First-principles data

| formula | symmetry | case | functional | remark | result | observed |
|---|---|---|---|---|---|---|
| Ba5P4 | Pnma | - | B3LYP | - | calculated E_g 2.22 eV | - |
| barium disulfide | C2/c | +6.75% shear, axes [100] and [010] | AM05 | without LO-TO splitting | highest Γ-point phonon frequency 472 cm^-1 | BaS2 (C2/c): highest zone-centre phonon 474 cm⁻¹ (nanostructure, Raman) |
| GeSi3 | P21/m | at 4.5 GPa | WC | - | lowest zone-centre optic mode frequency (negative when imaginary) -27.77 cm^-1 | - |
| ScGe2SbTe5 | P3m1 | - | GLLB-SC | - | calculated direct gap E_g,dir 0.697 eV | - |
| SnMoS4 | P-6m2 | +4.5% uniaxial strain along [0001] | PET-OMat-S+D3(BJ) (machine-learned potential) | - | strain-induced change in total energy 5.011 meV/atom; uniaxial stress (+ tensile, − compressive) 1.523 GPa | - |
| ThTiB4 | Cmmm | - | PET-MAD-S 1.6 (machine-learned potential) | - | bulk modulus 179 GPa | - |
| Co3PtSi4 | R3 | +1.12% shear, axes [11-20] and [0001] | PET-OMat-S (machine-learned potential) | - | strain-induced change in total energy 0.320 meV/atom; shear stress 0.785 GPa | - |
| Co2PtNiSi4 | Pm | -2.4% uniaxial strain along [010] | r2SCAN | - | maximum distance from Ni to its first-shell neighbors 2.799 Å; average strain perpendicular to the loading direction 0.929 % | - |
| ordered Ge0.5Si2.5N4 | I-4 | +1% (110) biaxial strain | GLLB-SC | doubtful | harmonic mean of the directional hole effective masses 1.312 mₑ | - |
| TiNbAlC | P-6m2 | - | PET-OMAD-S (machine-learned potential) | - | shear modulus (VRH average) 105.2 GPa; Young's modulus (Voigt–Reuss–Hill average) 254.6 GPa; elastic tensor component C11 280.8 GPa; elastic tensor component C12 77.07 GPa; elastic tensor component C13 81.90 GPa; elastic tensor component C33 271.9 GPa | - |
| Ta5NbC6 | Pmmm | - | r²SCAN+rVV10 | - | density of states N(E) averaged over approximately E_F ± 0.4 eV 0.296 states/eV per atom | - |
| cristobalite-like germanium(IV) selenide | I-42d | - | PBEsol | - | harmonic mean of the directional hole effective masses 0.381 mₑ | - |
| ordered NbAs0.125P0.875 | C2 | +4.5% shear, axes [100] and [010] | PBE | - | average nearest-neighbor distance 2.523 Å; minimum first-shell distance around P 2.501 Å; maximum distance from P to its first-shell neighbors 2.587 Å | - |
| AgHgI2 | - | sheet | PBE | - | average nearest-neighbor distance 2.863 Å; thickness between the outermost atoms 3.794 Å; cell parameter a 4.462 Å; lattice parameter b 9.782 Å; average Hg-site bond length (8 nearest neighbors) 3.560 Å | - |
| ordered Mg0.5Zn0.5Se | R3m | - | LDA | - | electron effective mass 0.12 mₑ | - |
| LaLu3S4 | Pm-3m | - | SevenNet-0 (machine-learned potential) | - | polycrystalline P-wave velocity 4.195 km/s; transverse elastic wave velocity in the polycrystal 1.930 km/s; elastic Debye temperature θ_D 234.8 K | - |